DFT results

When tetragonal ordered Zr₀.₅Ti₀.₅Ge₀.₅Si₀.₅Se₄ (I4̄m2) (at 10 gigapascals) is calculated with PW91 (remark: doubtful), the N(E) within ~0.4 eV of EF is 0.480 states/eV per atom.

We ran rVV10 on Cd2SSe (Pmmn) (at 1.5 GPa) and found that its mass density is 6.307 g/cc, its mean nearest-neighbor separation is 2.734 Å and its average distance from the Cd site to its 3 nearest neighbors is 2.779 Å.

We ran DFT-PBE on monoclinic ordered ZnIn₀.₅Al₁.₅O₄ (Cm) (biaxially strained by -1.5% in the (100) plane) and found that its longest Al–X distance (X = first-shell neighbor) is 2.026 Å and its (100) out-of-plane strain is 1.082 %.

When rhombohedral LaGaO3 (R-3c) (-0.75% biaxial strain in the (0001) plane) is calculated with MACE-MPA-0 (machine-learned potential), the strain energy per atom is 1.528 meV atom⁻¹ and the avg. in-plane stress (+ = tension) is -2.718 GPa.

We ran DFT-PBE on monoclinic ordered GaP₀.₂₅As₀.₂₅Sb₀.₅ (Pm) (+2.4% strain along [100], no Poisson relaxation) and found that its mean nearest-neighbor separation is 2.508 Å, its shortest P–X distance (X in the first shell) is 2.412 Å and its longest P–X distance (X = first-shell neighbor) is 2.492 Å.

We ran DFT-PBE on monoclinic NaBiO₂ (P2₁/m) and found that its mean nearest-neighbor separation is 2.204 Å, its lattice parameter b is 3.452 Å, its β (conventional cell) is 113.1 deg and its smallest separation between any bismuth atom and another atom is 2.152 Å.

We ran DFT-PBEsol on monoclinic Pd₂CoNiGe₂Si₂ (Pm) and found that its atomic volume is 14 Å3/atom.

We ran DFT-r2SCAN on orthorhombic aluminum orthotantalate (AlTaO₄) (Cmc2₁) (remark: doubtful: it includes the strain energy of another functional's geometry) and found that its enthalpy of formation is -3.0 eV atom⁻¹.

When tetragonal LiLaP₂O₇ (I4̄m2) (using the LiLaSb₂O₇ cell parameters) is calculated with revTPSS (remark: doubtful), the N(E) within ~0.4 eV of EF is 0.128 states/eV per atom.

When monoclinic Hf₃PtS₈ (P2/m) is calculated with GLLB-SC, the hole effective mass (harmonic mean over directions) is 0.602 m_e.

We ran DFT-r2SCAN on orthorhombic ordered Na₀.₂₅K₀.₇₅H (Pmmm) and found that its enthalpy of formation is -0.3 eV atom⁻¹.

When zinc-blende indium mononitride is calculated with DFT-r2SCAN, the bulk modulus K is 139 GPa. As measured, InN (P63mc) has a bulk modulus of 126 GPa (powder).

We ran DFT-PBE on MgCd3Zn2S6 (P3m1) (-1% biaxial strain in the (0001) plane) and found that its effective mass of electrons is 0.16 m_e.

When orthorhombic InGa₂Sb₃ (C222) is calculated with DFT-PBEsol, the lowest zone-center optical phonon frequency (negative if imaginary) is 41.65 cm-1.

When tetragonal ordered Zn₀.₅Hg₀.₅I₂ (P4̄m2) is calculated with LDA (VWN), the hole effective mass (harmonic mean over directions) is 0.508 m_e.

We ran DFT-PBEsol on tetragonal FeIr₃Ni₃Ge (P4mm) (remark: not the ground state) and found that its atomic volume is 12 Å3/atom.

We ran DFT-PBE on L12 PdCu₃ and found that its N(E) within ~0.2 eV of EF is 0.358 states/eV per atom, its Hill-averaged shear modulus GH is 47.96 GPa, its Young's modulus E in the Hill approximation is 129.7 GPa, its single-crystal elastic constant C11 is 180.6 GPa, its single-crystal elastic constant C12 is 128.8 GPa and its single-crystal elastic constant C44 is 72.41 GPa.

When orthorhombic BaPbHf₂O₆ (Pmm2) (+2.4% axial strain in the [001] direction) is calculated with SCAN, the atomic volume is 14 Å3/atom.

We ran revTPSS on hexagonal ScB₅N₆ (P6̄2m) (remark: doubtful) and found that its effective mass of electrons is 0.64 m_e.

When Ba3SrTa2O9 (P63/mmc) is calculated with DFT-PBEsol, the hole effective mass (harmonic mean over directions) is 2.516 m_e.

When hcp yttrium (at 6 gigapascals) is calculated with DFT-PBEsol, the volumetric change is -11.48 %.

When orthorhombic yttrium orthoscandate (YScO₃) (Pnma) is calculated with DFT-PBEsol, the computed energy gap is 4.4 eV. In experiments on YScO3 (phase not stated), the band gap is 5.8 eV (film, co-sputtered on Ge).

We ran DFT-r2SCAN on tetragonal KFe₂As₂ (I4/mmm) (-1% axial strain in the [100] direction) and found that its magnetic moment is 0.5 μB per atom.

We ran DFT-PBEsol on monoclinic Mg₅ZnSe₆ (C2/m) and found that its atomic volume is 20 Å3/atom.